Calculated properties

Formula	Space group	System	Method	Average volume per atom [Å^3/atom]	lab value
rhombohedral Ag3Ni3Al	#160	-	SevenNet-l3i5 (machine-learned potential)	15	-
monoclinic caesium uranyl chloride (Cs2UO2Cl4)	#12	+2.25% biaxial strain in the (001) plane	r2SCAN+D4	30	unstrained Cs2UO2Cl4 (C2/m): volume 28.39 Å³/atom (20 K, diffraction)
monoclinic AlAsS2	#13	-	OFR2	19	-
hexagonal ordered Ge0.75Si0.25C	#187	-	rev-vdW-DF2	15	-
orthorhombic W3TaB4	#38	+3% biaxial strain in the (100) plane	PBEsol	11	-
monoclinic HfZrVN2	#8	-	PBEsol	12	-
orthorhombic La2Co2PbGe3Si2	#45	-	MACE-MPA-0 (machine-learned potential)	20	-
trigonal Ga5Al3Se5S3	#156	+0.75% uniaxial strain along [1-100]	SevenNet-l3i5+D3(BJ) (machine-learned potential)	24	-
CoNiHf3Si4	Cm	-	r2SCAN	15	-
rhombohedral Cd2Cu5S7	#160	-	PET-OMat-S (machine-learned potential)	20	-
trigonal Li2CeN2	#164	-	r2SCAN+D4	12	-
trigonal CoPt2Cu2	#164	-	MACE-MPA-0 (machine-learned potential)	14	-
Ba2FeF6	I4/mmm	-	PBEsol	15	-
cubic Hf6InGaN	#216	-	PET-OMat-S (machine-learned potential)	19	-
monoclinic Mg2PbZnTe4	#6	+1.5% uniaxial strain along [100]	PET-MAD-S 1.6 (machine-learned potential)	35	-
trigonal Hf2SnSSe5	#156	-1% biaxial strain in the (0001) plane	r2SCAN+D3(BJ)	25	-
rhombohedral In4Ga3P3As4	#160	at 3 GPa	PBEsol	24	-
cubic ScIr2In	#225	-	SCAN	16	-
rhombohedral AlGa4PAs4	#160	-	GFN1-xTB (tight binding)	23	-
cubic NS2	#204	-	HSE06+D3(BJ)	20	-
Na4C4P3N	Fmm2	Fmm2 order	PBEsol	20	-
orthorhombic thallium lead triiodide (TlPbI3)	#63	+3.6% biaxial strain in the (001) plane	r2SCAN	44	unstrained TlPbI3 (Cmcm): volume 40.81 Å³/atom (diffraction)
tetragonal antimony sesquioxide (Sb2O3)	#114	-	PBEsol	15	Sb2O3 (Fd-3m): volume 17.10 Å³/atom (diffraction)
Ga5Al3TeSe7	P3m1	-	r2SCAN+D3(BJ)	25	-
tetragonal KSbSe2	#127	-	MS1	30	KSbSe2 (P-1): volume 30.48 Å³/atom (diffraction)
CrIn2Se2S2	Imma	spins ferromagnetic	PBEsol	23	-
monoclinic lithium aluminium oxide (LiAlO2)	#8	-	MACE-MPA-0 (machine-learned potential)	12	LiAlO2 (P41212): volume 10.43 Å³/atom (345 K, diffraction)
monoclinic PdAgBr6	#12	-	optB88-vdW	27	-
tetragonal LuNb2Al4	#139	-	vdW-DF2	19	-
rhombohedral barium metastannate (BaSnO3)	#148	at 20 GPa	PBEsol	13	BaSnO3 (Pm-3m) at ambient pressure: volume 13.87 Å³/atom (diffraction)
tetragonal Mg3La4Ge	#123	+1% biaxial strain in the (110) plane	r2SCAN	31	-
hexagonal Mg2LaSmCu4	#187	-0.5% uniaxial strain along [0001]	PBEsol	20	-